First-principles data

[GGA-PBEsol] ZrV₂Te₄ (space group Cm): magnetic moment = 0.01 μB per atom
[GGA-PBEsol] ordered Mg₀.₂₅Zn₀.₇₅Pd (space group P4/mmm): lowest optical phonon at the zone centre (negative if imaginary) = 107.5 cm⁻¹
[PBEsol+U] fergusonite gadolinium niobate, ε_biax = +3% in the (001) plane: largest spin moment on one atom = 6.849 μB
[HSE] CdAt₂ (space group P6₃mc): calculated band gap = 2.15 eV
[WC] Lu₃Fe₂Co₆Ni (space group R3̄m): magnetic moment = 0.99 μB per atom
[HSE] BaMgO₂ (space group P4/mmm): elastic constant C33 = 176.4 GPa, elastic constant C44 = 54.91 GPa, Poisson's ratio (Hill average) = 0.270, longitudinal speed of sound in a polycrystal = 5.793 km/s, transverse speed of sound in a polycrystal = 3.253 km/s, elastic Debye temperature = 422.9 K
[DD-PBE0] chalcopyrite magnesium silicon phosphide (space group I4̄2d), +1% strain applied along the [100] axis: calculated band gap = 1.87 eV; vs experiment: unstrained MgSiP2 (I-42d): band gap 2.2 eV
[PET-OMat-S (machine-learned potential)] ZrNb3AlN5 (space group Imm2): lowest optical phonon at the zone centre (negative if imaginary) = 68.74 cm⁻¹
[r²SCAN] hcp titanium: lowest optical phonon at the zone centre (negative if imaginary) = 146.4 cm⁻¹
[MACE-MPA-0 (machine-learned potential)] Mn₅Si₂Al (space group I4/mmm): shear modulus (Hill average) = 74.34 GPa, Young's modulus (Hill average) = 189.9 GPa, elastic constant C11 = 267.8 GPa, elastic constant C12 = 42.72 GPa, elastic constant C13 = 114.3 GPa, elastic constant C33 = 203.0 GPa
[MACE-MPA-0 (machine-learned potential)] MnRuBi3 (space group Cmmm) (remark: without LO-TO splitting): highest zone-center phonon = 206 cm⁻¹
[r²SCAN] Fe₄Ir (space group I4/m), ε_biax = -1.2% in the (100) plane: calculated band gap = 0.00 eV
[MS0] BaNiSe₂O₈ (space group R3̄): largest spin moment on one atom = 1.730 μB
[WC] Ta₂NbVO₁₀ (space group Cm) (remark: doubtful: it includes the strain energy of another functional's geometry): formation energy = -2.63 eV per atom
[PET-OMat-S (machine-learned potential)] YFe2Ge2 (space group I4/mmm) (remark: doubtful: it relaxed to a cell whose proportions differ from the given one's by over 8%): formation energy = -0.47 eV per atom
[EV93] cadmium gallate (CdGa₂O₄) (space group R3m): calculated band gap = 1.32 eV; vs experiment: CdGa2O4 (Fd-3m): band gap 3.5 eV (powder, diffuse reflectance)